Simulation summary

We ran r²SCAN+D4 on SrCu2O2 in No. 141 (+0.8% [110] uniaxial strain) and found that its volume is 14.5 Å³ per atom.
When CuAl5 in C2/m is calculated with r²SCAN, the volume is 15.1 Å³ per atom.
Experimentally, unstrained CaNb2O6 (Pbcn) has a volume of 12.41 Å³/atom (diffraction). We ran BEEF-vdW on CaNb2O6 in No. 12 (under biaxial strain of +0.5% in the (001) plane) and found that its volume is 14.4 Å³ per atom.
When NbOCl2Br in No. 12 (under 8 GPa) is calculated with PET-OMat-S+D3(BJ) (machine-learned potential), the volume is 19.4 Å³ per atom.
We ran r²SCAN+SOC on MgHg3S3Te in No. 31 and found that its volume is 27.1 Å³ per atom.
We ran CHGNet 0.3.0 (machine-learned potential) on FeSi-type RuSi and found that its volume is 13.1 Å³ per atom.
We ran LAK on Sr2ScO4 in No. 139 and found that its volume is 15.4 Å³ per atom.
We ran HSE06+D3 on LaHBrI in R3m and found that its volume is 28.2 Å³ per atom.
When In5N4P in R3m (at 10 GPa) is calculated with GGA-PBEsol, the volume is 15.9 Å³ per atom.
We ran r²SCAN on Na2BeGeSe3S in No. 1 (remark: doubtful: two programs disagree under PBEsol) and found that its volume is 23.3 Å³ per atom.
We ran GGA-PBEsol on Ti2Pt in No. 139 and found that its volume is 15.5 Å³ per atom.
We ran SCAN+rVV10 on MoPt2-type WPt2 (-2.25% [100] uniaxial strain) and found that its volume is 14.5 Å³ per atom.
When Hg3ZnSeTe3 in Pmm2 (+2.4% biaxial strain in the (001) plane) is calculated with PET-OMAD-S (machine-learned potential), the volume is 31.8 Å³ per atom.
When HfSnSe2Te2 in No. 164 (-2.4% [0001] uniaxial strain) is calculated with rVV10, the volume is 28.7 Å³ per atom.
When AlB2 in P6/mmm is calculated with LDA, the volume is 8.3 Å³ per atom.
When InAl3Se4 in No. 186 (under 1.5 GPa) is calculated with HSE06+D3(BJ), the volume is 23.8 Å³ per atom.
When Cd4ZnS4Te in I-4m2 is calculated with r²SCAN, the volume is 25.8 Å³ per atom.
We ran AM05 on Zr6Ga2P in No. 189 and found that its volume is 19.4 Å³ per atom.
When Ti3Ta2NbW3Al3 in No. 44 is calculated with HSE, the volume is 16.3 Å³ per atom.
We ran GGA-PBEsol on Ga5P4Sb in No. 44 (under biaxial strain of +0.5% in the (100) plane) and found that its volume is 21.7 Å³ per atom.
We ran r²SCAN on Mg2NbPd3 in P4/mmm and found that its volume is 15.8 Å³ per atom.
We ran LDA on InGa4As2Sb3 in Imm2 (-1% biaxial strain in the (001) plane) and found that its volume is 26.3 Å³ per atom.
When HfPd2Zn in No. 194 is calculated with GGA-PBEsol, the volume is 16.4 Å³ per atom.
When Ti4GaSn in No. 187 is calculated with optB88-vdW, the volume is 17.4 Å³ per atom.
When TiRh2In in Fm-3m is calculated with GGA-PBEsol, the volume is 15.3 Å³ per atom.
When RhPt2Zn in Cmmm is calculated with r²SCAN, the volume is 14.4 Å³ per atom.
When Ti3WPd2 in Cmmm (at 1.5 GPa) is calculated with PET-MAD-S 1.6 (machine-learned potential), the volume is 15.5 Å³ per atom.
When LuRuIn5 in P4/mmm is calculated with WC, the volume is 22.1 Å³ per atom.
We ran r²SCAN on Cd3Pt6CoNi2 in No. 12 and found that its volume is 15.2 Å³ per atom.
When ScTaN2 in R3m is calculated with r²SCAN, the volume is 11.0 Å³ per atom.
We ran HSE on HfNi5 in No. 65 (under biaxial strain of +3% in the (100) plane) and found that its volume is 12.2 Å³ per atom.
In experiments on unstrained PbSe (Fm-3m), the volume is 28.71 Å³/atom (diffraction). We ran vdW-DF2 on B1 PbSe (under biaxial strain of +1.2% in the (110) plane) and found that its volume is 33.4 Å³ per atom.